{"compound": "NbGaBi", "space_group": "Cc", "method": "DFT-PBE", "volume [Å3/atom]": 22.1}
{"compound": "tetragonal Ba₂TiSnO₆", "space_group": "P4/mmm", "system": "biaxially strained by +2.4% in the (001) plane, cell otherwise fixed", "method": "DFT-PBEsol", "E_strain [meV atom⁻¹]": 16.68, "average in-plane stress (tensile positive) [GPa]": 8.168}
{"compound": "orthorhombic CoVO₄", "space_group": "Cmmm", "system": "-1% biaxial strain parallel to (010)", "method": "DFT-PBEsol", "unit-cell edge length a [angstrom]": 6.099, "cell length b [angstrom]": 6.263, "cell length c [angstrom]": 2.777, "ρ [g/cm^3]": 5.444, "⟨d_NN⟩ [angstrom]": 1.848, "shortest V nearest-neighbour distance [angstrom]": 1.856}
{"compound": "cubic ordered Mg₀.₅Zn₀.₅In₂N₂F₂", "space_group": "F-43m", "method": "DFT-PBE", "E_f [eV atom⁻¹]": -0.79}
{"compound": "D022 TiAl₃", "space_group": "I4/mmm", "system": "-0.8% [110] uniaxial strain", "method": "PET-OMat-S (machine-learned potential)", "volume [Å3/atom]": 15.7}
{"compound": "cubic Cs₂CdPbI₆", "space_group": "Fm-3m", "method": "DFT (LDA)", "B_0 [GPa]": 25}
{"compound": "Ta3VC4", "space_group": "P21/m", "method": "DFT-PBE", "density of states within about 0.4 eV of the Fermi energy [states/eV per atom]": 0.379}
{"compound": "CrB-type CaSi", "method": "DFT-PBE", "remark": "doubtful", "average v_F [10⁵ m/s]": 3.435}
{"compound": "rhombohedral Zr₅Al₂C₃", "space_group": "R-3m", "method": "DFT-PBEsol", "density of states within about 0.2 eV of the Fermi energy [states/eV per atom]": 0.289}
{"compound": "CsCl-type CoSi", "method": "DFT-PBEsol", "density of states within about 0.2 eV of the Fermi energy [states/eV per atom]": 0.893, "spin polarization ratio near the Fermi energy [%]": -53.38, "largest atomic spin magnetic moment [μB]": 0.473}
{"compound": "tetragonal LaOCl", "space_group": "P4/nmm", "method": "DFT-PBEsol", "volume [Å3/atom]": 18.9, "measured": "volume 19.46 Å³/atom (diffraction)"}
{"compound": "tetragonal CdLaScO₄", "space_group": "I4mm", "method": "DFT-PBEsol", "electron effective mass m* [m₀]": 0.68}
{"compound": "orthorhombic AlB₃N₄", "space_group": "Imm2", "system": "under an applied pressure of 6 GPa", "method": "DFT (LDA)", "remark": "doubtful", "m_h* (harmonic average over directions) [m₀]": 1.105}
{"compound": "orthorhombic CaMgMn₂Bi₄", "space_group": "Pmm2", "system": "under an applied pressure of 2 GPa", "method": "PET-OMat-S (machine-learned potential)", "volume [Å3/atom]": 25.1}
{"compound": "ordered Hf₀.₅Zr₀.₅SSe", "system": "2D sheet", "method": "DFT-PBEsol", "ionization energy [eV]": 5.84}
{"compound": "cubic RbAlO₂", "space_group": "Fd-3m", "method": "LAK", "Poisson's ratio from the Hill-averaged bulk and shear moduli": 0.299, "polycrystalline P-wave velocity [km s⁻¹]": 6.722, "transverse sound velocity v_t of the polycrystalline aggregate [km s⁻¹]": 3.601, "θ_D^el [K]": 473.0}